Computed values

With r²SCAN, we obtain for FeZn3Si2O8 [P2_1/c] a maximum local spin moment of 3.650 μB.

With PBEsol+U, we obtain for rutile NiF2 a maximum local spin moment of 1.811 μB. In the lab, it shows an ordered moment of 2 μB (tetragonal, for Ni, 23 K).

With PBEsol+U, we obtain for 2H-BaMnO3 [P6_3/mmc] (+2% biaxial strain parallel to (10-10)) (remark: not the ground state) a maximum local spin moment of 2.986 μB. In experiments on unstrained BaMnO3 (P63/mmc), the ordered moment is 1.31 μB (for Mn, 1.7 K, neutron powder diffraction).

Calculations on KMnH3 [Pm-3m] (using the RbMnH3 cell parameters) with PW91 yield a maximum local spin moment of 4.070 μB.

Calculations on Rb2Fe3Ge5O14 [P-1] with PBE+U yield a maximum local spin moment of 3.740 μB.

Calculations on MnRh2O4 [Fd-3m] (+6.75% shear strain between [001] and [110]) with r²SCAN (remark: doubtful: differences from other cells or methods may come from unequal k-meshes, smearings or other settings) yield a maximum local spin moment of 3.927 μB.

Calculations on RuV3O9 [C2/c] with PBE+U yield a maximum local spin moment of 0.780 μB.

With GGA-PBEsol, we obtain for Ba2CuCrF8 [Fmmm] a maximum local spin moment of 3.463 μB.